Calculated properties

PET-OMAD-S (machine-learned potential) run on Ca₄PbTe₅ (No. 139), +3.6% shear strain between [100] and [001] (remark: without LO-TO splitting) finished: highest phonon wavenumber at q = 0 (without LO–TO splitting) = 186 1/cm
HSE06 run on Pb₃CdSSe₃ (No. 160) finished: calculated bandgap energy = 1.0 eV
r²SCAN+rVV10 run on BeZn₄S₂Se₃ (No. 160) finished: volume per atom = 20 Å^3/atom
r2SCAN run on NbAl (No. 227), on the lattice of WAl (remark: without LO-TO splitting) finished: highest phonon wavenumber at q = 0 (without LO–TO splitting) = 369 1/cm
Stillinger-Weber (force field) run on ordered Cd₀.₅Hg₀.₅Se₀.₂₅Te₀.₇₅ (No. 160) finished: GH = 18.69 GPa, VRH Young's modulus = 49.26 GPa, elastic constant C11 = 72.13 GPa, elastic constant C12 = 32.38 GPa, elastic constant C13 = 30.12 GPa, elastic constant C33 = 75.52 GPa
r2SCAN run on Zr₂PdCu₃In₂ (No. 115) finished: unit-cell parameter a = 4.555 Å, cell parameter along the c axis = 6.439 Å, crystal density = 8.813 g cm⁻³, mean nearest-neighbor separation = 2.781 Å
HSE06 run on Al2B3N4As (Imm2), on the lattice of Al2B3N4P finished: calculated bandgap energy = 1.1 eV
MACE-MPA-0 (machine-learned potential) run on NiAs-type ScTe, -2% biaxial strain in the (11-20) plane finished: lowest zone-center optical phonon frequency (negative if imaginary) = 116.0 1/cm
PET-OMAD-S (machine-learned potential) run on Mo₂RhPt (No. 47) finished: K0 = 274 GPa
PET-OMat-S (machine-learned potential) run on InGaAl2SbAs3 (Cm) finished: enthalpy of formation = -0.3 eV/atom
PET-OMAD-S (machine-learned potential) run on LiTiCu4 (F-43m) finished: longitudinal sound velocity vl (polycrystalline) = 5.403 km s⁻¹, transverse sound velocity vt of the polycrystalline aggregate = 2.908 km s⁻¹, Debye characteristic temperature from elastic data = 412.9 K
r²SCAN+SOC run on ScTiIr (P-62m) finished: near-Fermi-level density of states (DOS, window half-width ≈ 0.2 eV) = 1.044 states/eV per atom
PBEsol+DMFT run on L10 MnNi (No. 123) finished: largest screened d-shell local moment in the paramagnetic phase = 3.420 μB, maximum short-time (τ = 0) d-shell moment = 3.601 μB
r2SCAN run on NiCo5 (P2/m) finished: magnetic moment per atom = 1.6 μB/atom
r2SCAN run on BiGaO3 (Pcca), -2.4% uniaxial strain along [001] finished: ε(0) = 26
r2SCAN run on Ir₂Si₃ (No. 164), on the lattice of Co2Si3 finished: mean nearest-neighbor separation = 2.215 Å, mean distance between the iridium site and the 11 closest atoms = 2.433 Å
PBEsol run on Ba₄SbCl₅ (No. 71) finished: lowest zone-center optical phonon frequency (negative if imaginary) = 40.42 1/cm
PBE0 run on alpha-V₂O₅, +4.5% uniaxial strain along [010] finished: calculated smallest direct gap = 4.412 eV; vs experiment: unstrained V2O5 (Pmmn): smallest direct gap 2.3 eV (powder, diffuse reflectance)
HSE06 run on ordered W₀.₆₂₅Mo₀.₃₇₅ (No. 123) finished: calculated bandgap energy = 0.0 eV
r²SCAN+rVV10 run on 2H-MoTe₂ (No. 194) finished: volume per atom = 26 Å^3/atom; vs experiment: volume 24.96 Å³/atom (diffraction)
optB86b-vdW run on MoN₂ (No. 194), +2.4% uniaxial strain along [1-100], other dimensions held finished: elastic strain energy = 8.106 meV atom⁻¹, uniaxial stress σ (positive in tension) = 11.90 GPa
r2SCAN run on Hf₂TiMnAl₃ (No. 183) (remark: doubtful) finished: crystal density = 7.423 g cm⁻³, mean nearest-neighbor separation = 2.669 Å, unit-cell parameter a = 5.220 Å, cell parameter along the c axis = 5.125 Å, mean nearest-neighbour (NN) separation for titanium = 2.464 Å, mean nearest-neighbour (NN) separation for manganese = 2.464 Å
vdW-DF3-opt1 run on Ag₂HfCl₆ (No. 148) finished: volume per atom = 23 Å^3/atom
r²SCAN+SOC run on Ir₃RhIn₄ (No. 229) finished: near-Fermi-level density of states (DOS, window half-width ≈ 0.4 eV) = 0.468 states/eV per atom
HSE06+D3(BJ) run on C2F6S (P21/m) finished: lowest zone-center optical phonon frequency (negative if imaginary) = 15.12 1/cm
EV93 run on CdHe₂HfF₆ (No. 225) finished: direction-averaged optical dielectric constant = 2.046, static refractive index n(0) averaged over directions = 1.431, optical birefringence (extraordinary minus ordinary) = 0.000
PBEsol run on ordered Rb₀.₅K₀.₅TlAu₂Te₂ (No. 12) finished: transverse sound velocity vt of the polycrystalline aggregate = 1.323 km s⁻¹, Debye characteristic temperature from elastic data = 141.6 K
r2SCAN run on TaMn₄Ru (No. 216) (remark: without LO-TO splitting) finished: highest phonon wavenumber at q = 0 (without LO–TO splitting) = 281 1/cm
r²SCAN+rVV10 run on Mo₄Se₃ (No. 166), on the lattice of Bi4Se3 finished: lowest zone-center optical phonon frequency (negative if imaginary) = -47.72 1/cm
PBEsol run on Ga2AlBP4 (P3m1), -1.5% biaxial strain in the (10-10) plane finished: volume per atom = 18 Å^3/atom
MACE-MPA-0 (machine-learned potential) run on NiGeF₆ (No. 148) (remark: without LO-TO splitting) finished: highest phonon wavenumber at q = 0 (without LO–TO splitting) = 620 1/cm
HSE06 run on MnAgZnIn (P4mm), -0.75% uniaxial strain along [110] (remark: doubtful: it relaxed to a cell whose proportions differ from the given one's by over 8%; without LO-TO splitting) finished: highest phonon wavenumber at q = 0 (without LO–TO splitting) = 181 1/cm